Benchmark for SrC2-II

### Volume
| source | value | notes |
|---|---|---|
| DFT-PBE | 19.61 Å³/atom | calculated |
| AFQMC on the volume (with the RPA's size correction) | 19.11 Å³/atom | calculated |
| optB88-vdW | 19.22 Å³/atom | calculated |
| DFT (LDA) | 18.05 Å³/atom | calculated |
| PET-MAD-S 1.6 (machine-learned potential) | 19.31 Å³/atom | calculated |
| DFT (r2SCAN) | 19.26 Å³/atom | calculated |
| r²SCAN+rVV10 | 18.96 Å³/atom | calculated |
| MACE-MPA-0 (machine-learned potential) | 19.35 Å³/atom | calculated |
| SCAN+rVV10 | 18.97 Å³/atom | calculated |
| PET-OMAD-S+D3(BJ) (machine-learned potential) | 18.05 Å³/atom | calculated |
| DFT-PBEsol | 18.65 Å³/atom | calculated |
| RPBE | 20.49 Å³/atom | calculated |
| hybrid DFT (HSE06) | 19.26 Å³/atom | calculated |
| SevenNet-0 (machine-learned potential) | 19.49 Å³/atom | calculated |
| measured | 19.25 Å³/atom | diffraction |